Calculated properties

According to r2SCAN meta-GGA, NbCuSi(112) surface (space group #62) has an electron work function of 4.67 eV.
At the a learned potential, quasi-harmonic to first order, on a structure that the potential relaxed and DFT didn't level, Al2SiO5 (space group #58) shows a thermal expansion coefficient along the c axis at 300 K from a machine-learned potential of 0.4 ppm/K. When it is measured, the linear thermal expansion coefficient is 2.8 10⁻⁶/K (along c, 300 to 1273 K, powder XRD).
At the HSE06 hybrid DFT level, BaHfSi3O9 (space group P-6c2) (temperature: 300) shows a lattice thermal conductivity along the most conductive direction at 300 K from the Boltzmann transport equation with HSE06 of 3.52 W/m-K, an average lattice thermal conductivity without isotope scattering at 300 K from the Boltzmann transport equation using HSE06 of 2.61 W/m-K, a relative weight of the four-phonon channel in the scattering of phonons that carry heat, from HSE06-based Boltzmann transport at 300 K of 7.4 %, a phonon mean free path at 50% cumulative lattice thermal conductivity at 300 K (BTE, HSE06) of 26.3 nm, an aa component of the lattice thermal conductivity tensor at 300 K (phonon Boltzmann equation, DFT-HSE06) of 2.15 W/m-K and a HSE06-BTE κ_l ∥ b at 300 K of 2.15 W/m-K.
At the perturbation theory (r²SCAN) level, BiInS3 (space group #11) shows an ε_∞ used in AMSET of 9.0.
According to r²SCAN+rVV10, Rb2MoO4 (space group C2/m) has a mean atomic volume of 19.6 Å3/atom. Measurements on it find a volume of 20.24 Å³/atom (diffraction).
At the r²SCANh level, SrO2 (strontium peroxide) (space group #139) shows a ΔH_f of -2.08 eV atom⁻¹. In experiments on SrO2 (I4/mmm), the formation enthalpy is -641.42 kJ/mol, or -2.216 eV/atom (298 K).
According to r²SCAN+rVV10, CdGaSbS (space group #160) has a rigidity modulus of 26 GPa and an elastic modulus of 68 GPa.
According to r2SCAN meta-GGA, Ag6ScF12 (space group #148) has a mean atomic volume of 14.7 Å3/atom.
According to Boltzmann equation in the hybrid HSE06, LiNiMnO4 (space group #74) (temperature: 300) (remark: without scattering by spins) has an average κ_L at 300 K (HSE06, BTE) of 23.18 W/m-K, a κ_L along the lowest-κ direction at 300 K (HSE06, BTE) of 19.14 W/m-K and a κ_L anisotropy (max/min) at 300 K from the HSE06 phonon BTE of 1.35.
According to Boltzmann equation in PET-MAD, on a structure that the potential relaxed and DFT didn't, with Ge's mass set to 47.9, GeC2O6 (space group #205) (temperature: 300, mass of: Ge, mass: 47.9) has a direction-averaged lattice thermal conductivity κ_lat at 300 K from the phonon BTE with a machine learning potential and one element's atomic mass altered of 5.12 W/m-K, a largest eigenvalue of the κ_l tensor at 300 K (Peierls–Boltzmann equation, machine-learned force field, mass of one species rescaled) of 5.12 W/m-K, a smallest principal value of the MLIP-based BTE lattice thermal conductivity tensor at 300 K with the mass of one element artificially altered of 5.12 W/m-K, a MLIP-BTE phonon thermal conductivity anisotropy factor (highest/lowest direction) at 300 K with one element's atomic mass modified of 1.00, a mean lattice thermal conductivity κ_l at 300 K from Boltzmann transport using an ML potential, with all elements monoisotopic and one assigned a different mass of 5.14 W/m-K and a MLIP-BTE average phonon linewidth normalized by frequency at 300 K with mass substitution on one element of 2.00 %.
At the r²SCAN with independent particles and HSE06's gap level, SrYScTe4 (space group #10) shows a difference in optical absorption threshold between polarizations of 0.41 eV, an ε_∞ (IPA) of 7.60, a maximum theoretical power conversion efficiency (PCE) of a solar absorber layer 500 nm thick of 13.0 % and a linear absorption coefficient at a wavelength of 589 nm of 4.19 per μm.
According to perturbation theory (r²SCAN), ordered CdTe0.5S0.5 (space group #156) has an ε_∞ used in AMSET of 6.7.
According to Boltzmann equation in r²SCAN+U, with Ca's mass set to 300, CaV4O9 (space group #85) (temperature: 300, grain: 50, mass of: Ca, mass: 300.0) (remark: without scattering by spins) has a r2SCAN+U phonon thermal conductivity in the b direction at 300 K from the Boltzmann transport equation with one element's atomic mass changed of 6.26 W/m-K, a κ_ph ∥ c (300 K, phonon BTE, r2SCAN+U, mass of one atomic species changed) of 3.32 W/m-K and a directionally averaged κ_L (300 K, 50 nm grains, r²SCAN+U phonon BTE, one element's mass modified) of 2.80 W/m-K.
At the r²SCAN with independent particles and HSE06's gap, at 589 nm level, LiBiSiO4 (space group #62) shows a refractive-index anisotropy Δn at 589 nm (when below the direct energy gap) of 0.056 and a sub-direct-gap refractive index n(589 nm) of 2.00.
According to HSE06 hybrid DFT, Cd3Ga2Te6 (space group #5) has a net spin moment of 0.00 μ_B/atom.
At the r²SCANh level, TlTiTaO5 (space group #62) shows a calculated lowest direct bandgap of 3.77 eV, a calculated energy gap including spin-orbit interaction of 3.76 eV, a D_calc of 7.39 g/cm3 and an energy relative to the most stable decomposition products of 8 meV per atom.
According to HSE06 hybrid DFT, ordered Hg0.5Zn0.5BeSe2 (space group #121) has a calculated lowest direct bandgap of 2.40 eV and a calculated energy gap including spin-orbit interaction of 2.26 eV.
According to r2SCAN meta-GGA, hexagonal Laves phase MgCo2 has a ΔH_f of 0.02 eV atom⁻¹.
According to r²SCAN, with independent particles, AgZnGa (space group #156) has a film extinction coefficient at 193 nm of 1.69 and an index of refraction of the film at 193 nm of 0.60.
According to r2SCAN meta-GGA, Li3ZnNb4O12(110) surface (space group #1) has a surface energy per unit area of 1.06 J m-2.
At the the Bethe-Salpeter equation for an X-ray absorption spectrum (on r²SCAN's bands) level, scheelite-type SrMoO4 (space group I41/a) shows a σ_abs at the first O K-edge XAS peak (BSE) of 2.49 Mb.
According to DFT (PBEsol), Ni5SnSe2 (space group I4/mmm) has a K_0 of 52 GPa.
According to r²SCAN+rVV10, AlSiS (space group #166) has a largest eigenvalue of κ_lat (r2SCAN, phonon BTE, T = 300 K) of 41.86 W/m-K.
According to r2SCAN meta-GGA, TiGe (space group Pnma) has a ρ_ph(300 K) along the best-conducting direction (r2SCAN, SOC-corrected where applicable) of 28.71 uOhm cm.
At the r²SCAN, for the best-conducting or the mean polarisation level, Ca2ScO3 (space group Immm) shows a lowest plasmon excitation energy (polarization-averaged or polarized along the best-conducting direction) of 2.36 eV.
According to r2SCAN meta-GGA, ordered Hf0.5Zr0.5(11-23) surface (space group #187) has a surface energy per unit area of 2.07 J m-2.
According to r2SCAN meta-GGA, SrZn2O3 (space group #71) has a κ_L along a at 300 K (BTE, r2SCAN) of 4.53 W/m-K, a lattice thermal cond. κ_latt ∥ b (T = 300 K, r2SCAN, Boltzmann eq.) of 5.01 W/m-K, a c-axis phonon thermal conductivity κ_ph at T = 300 K (Boltzmann transport equation, r²SCAN meta-GGA) of 4.11 W/m-K, a phonon mean free path at which the normalized cumulative κ_L reaches 0.5 (BTE with r2SCAN, T = 300 K) of 15.2 nm, a lattice contribution to the thermal conductivity at 300 K (directional average, single isotope per element, r2SCAN + BTE) of 4.58 W/m-K and a four-phonon scattering rate of heat-carrying phonons normalized to their total rate at 300 K (Boltzmann equation, r2SCAN functional) of 10.4 %.
At the r²SCAN+rVV10 level, MgSbF5 (space group #2) shows a net spin moment of 0.00 μ_B/atom.
At the r2SCAN meta-GGA level, LuPtIn (space group #189) shows a rigidity modulus of 40 GPa and an elastic modulus of 108 GPa.
According to r2SCAN meta-GGA, MoIr3 (space group #194) has a D_calc of 19.42 g/cm3, an energy relative to the most stable decomposition products of -68 meV per atom, an atomisation energy per atom of 7.11 eV atom⁻¹ and a N(E_F) of 0.53 per eV per atom.
At the r2SCAN meta-GGA level, zinc-blende beryllium polonide shows a calculated band gap of 1.97 eV.
At the HSE06 hybrid DFT level, SrBi2Nb2O9 (space group Cmc21) shows a ΔH_f of -2.32 eV atom⁻¹.